LaBiGa₂O₆ (space group I4̄2m) by r2SCAN → effective mass of electrons 0.37 m₀
InAl₂P₃ (space group P3m1), in the InAl₂As₃ lattice by PET-OMAD-S (machine-learned potential) → second-order elastic constant C44 31.20 GPa, polycrystalline Poisson's ratio ν (Hill average) 0.197, polycrystalline longitudinal sound velocity 5.656 km s⁻¹, transverse wave speed cT in a polycrystalline solid 3.474 km s⁻¹, θD from the mean sound velocity 392.6 K
HfIrSi₂ (space group Pmma) by PBE → volume per atom 16.0 Å³ per atom
Ge₆SSe₂Te₃ (space group C2) by LDA → calculated smallest valence-to-conduction band gap at the same k-point 0.213 eV
HfTiNbN₃ (space group P3̄m1) by r2SCAN → unit cell dimension a 3.112 Å, length of lattice vector c 15.19 Å, mass density 9.416 g/cc, mean distance to the closest neighbouring atom 2.179 Å
Fe₂CoNiB₂ (space group Fmm2) by PBE → volume per atom 8.9 Å³ per atom
TiTaW₂Mo₄ (space group R3̄m) by EAM (force field) (remark: without LO-TO splitting) → ω_max(Γ) 271 1/cm
rutile tantalum dioxide (space group P4₂/mnm), +1% biaxial strain parallel to (001), zero out-of-plane strain by r2SCAN → mean distance to the closest neighbouring atom 2.020 Å, minimum first-shell distance around O 2.020 Å, largest O–ligand distance in the first coordination shell 2.093 Å
TaVO₅ (space group P2₁/m), (100) biaxial strain, ε = +1% by PET-OMAD-S (machine-learned potential) → volume per atom 13.0 Å³ per atom [experiment: unstrained TaVO5 (Pnma): volume 16.19 Å³/atom (diffraction)]
InAlO₃ (space group C2/m), pressurized to 4 GPa by SevenNet-l3i5+D3(BJ) (machine-learned potential) → volume per atom 11.7 Å³ per atom
NiSb₃ (space group Im3̄) by r2SCAN (remark: doubtful: it includes the strain energy of another functional's geometry) → formation energy -0.13 eV per atom
TiNbCo₄ (space group F4̄3m) by LDA → unit cell dimension a 6.532 Å, mass density 8.973 g/cc, mean distance to the closest neighbouring atom 2.434 Å
SnPt2S3Se3 (space group P3m1) by rev-vdW-DF2 → formation energy -0.39 eV per atom
CdMnTe₂ (space group P4/mmm) by r2SCAN (remark: not the ground state; doubtful: it includes the strain energy of another functional's geometry) → formation energy -0.42 eV per atom
ordered Sc₀.₈₇₅Al₀.₁₂₅N (space group C2/m) by MACE-MPA-0 (machine-learned potential) → K0 205 GPa
InTe (indium monotelluride), sheet by HSE06@PBE → calculated Eg 1.92 eV
PtNi₃GeSi₃ (space group Pm), (010) biaxial strain, ε = +3% by PBEsol → electronic DOS in a window of about ±0.2 eV centered on the Fermi energy 0.351 states/eV per atom, energy difference ΔE with respect to the unstrained lattice 11.78 meV per atom, mean in-plane stress σ∥ (positive = tensile) 3.973 GPa
Pb₃SnTi₂O₉ (space group Cm), +1% strain along the [010] axis, no transverse cell relaxation by LDA+U → mh* (harmonic average over directions) 0.598 m₀
ordered ZnS₀.₅Se₀.₅ (space group P4̄m2) by GLLB-SC → calculated smallest valence-to-conduction band gap at the same k-point 2.629 eV
SnSiGe2O8 (space group P2/m) by LDA → volume per atom 9.3 Å³ per atom
ordered Cs₀.₅Rb₀.₅CaI₃ (space group P4/mmm) by PET-OMat-S+D3(BJ) (machine-learned potential) → Voigt–Reuss–Hill shear modulus 9.14 GPa, Young's modulus (Voigt–Reuss–Hill average) 23.30 GPa, second-order elastic constant C11 38.93 GPa, second-order elastic constant C12 6.51 GPa, second-order elastic constant C13 6.20 GPa, second-order elastic constant C33 39.17 GPa
BaAl₂SnO₆ (space group R32), pressurized to 3 GPa by PBE → unit cell dimension a 5.379 Å, length of lattice vector c 13.47 Å, mass density 5.994 g/cc, mean distance to the closest neighbouring atom 2.011 Å, minimum first-shell distance around Sn 2.072 Å, largest Sn–ligand distance in the first coordination shell 2.072 Å
W₃Se₅Te, sheet by PBEsol (remark: doubtful) → E_vac − E_CBM 3.33 eV
BaPbTiSnO₆ (space group F4̄3m), uniaxial strain ε = -2.4% along [001] by LDA → energy difference ΔE with respect to the unstrained lattice 6.718 meV per atom, tension-positive uniaxial stress -7.027 GPa
ordered CdS₀.₂₅Se₀.₂₅Te₀.₅ (space group Pm) by r2SCAN → calculated smallest valence-to-conduction band gap at the same k-point 1.020 eV
YIn₄N₅ (space group I4/m), +1.5% biaxial strain parallel to (001), zero out-of-plane strain by mBJ → mh* (harmonic average over directions) 0.651 m₀
Sb3AsSe3 (space group R3m), +2.4% uniaxial strain along [1-100], other dimensions held by r2SCAN+rVV10 → energy difference ΔE with respect to the unstrained lattice 1.204 meV per atom, tension-positive uniaxial stress 0.520 GPa
Zr6FeTeS (space group P-6) by PET-OMat-S (machine-learned potential) → volume per atom 19.8 Å³ per atom
ZrTiS2Se2, sheet by PBE → E_vac − E_VBM 5.55 eV
HfSiO₄ (hafnium silicate) (space group Cmmm), (100) biaxial strain, ε = +1.2% by PBE → unit cell dimension a 6.330 Å, unit-cell edge length b 6.642 Å, length of lattice vector c 3.007 Å, mass density 7.108 g/cc, mean distance to the closest neighbouring atom 1.867 Å, minimum first-shell distance around Si 1.774 Å [experiment: unstrained HfSiO4 (tetragonal, I41/amd): density 7 g/cm³ (298 K)]
ordered Zr₀.₅Ti₀.₅O₂ (space group P2₁2₁2), (010) biaxial strain, ε = -0.5% by PET-OMat-S (machine-learned potential) → energy difference ΔE with respect to the unstrained lattice 0.554 meV per atom, mean in-plane stress σ∥ (positive = tensile) -1.548 GPa
monoclinic ZrO2 (space group P21/c), -1% uniaxial strain along [001] by LDA → effective mass of electrons 1.37 m₀